Calculated properties

## Be2PbZnTe4 (space group P3m1)
HISS+SOC results
volume per atom: 28.6 Å³ per atom

## KP₃Zn₄ (space group R3̄m)
PET-OMat-S (machine-learned potential) results
volume per atom: 20.5 Å³ per atom
experiment: volume = 20.19 Å³/atom (200 K, diffraction)

## CuSSb (space group C2/m), at 3 GPa
vdW-DF2 results
computed bandgap: 0.00 eV

## Al₂NbNi (space group Pmmn), on the lattice of NbNiCu2
optB86b-vdW results
electronic DOS in a window of about ±0.2 eV centered on the Fermi energy: 0.691 states/eV per atom

## I₄MnRb₂ (space group I4/mmm)
PBEsol results
bulk modulus: 15 GPa

## LuNaO₂ (space group P6₃/mmc), -2% uniaxial strain along [1-100]
r2SCAN+rVV10 results
computed direct band gap: 4.135 eV

## CMo₂Zr (space group P6₃/mmc)
r2SCAN+SOC results
electronic DOS in a window of about ±0.2 eV centered on the Fermi energy: 0.694 states/eV per atom

## Mo₃Ta₄ (space group P6/mmm)
HSE06 results
remark: doubtful: differences from other cells or methods may come from unequal k-meshes, smearings or other settings
highest phonon frequency at q = 0 for the cell used in the calculation: 316.4 1/cm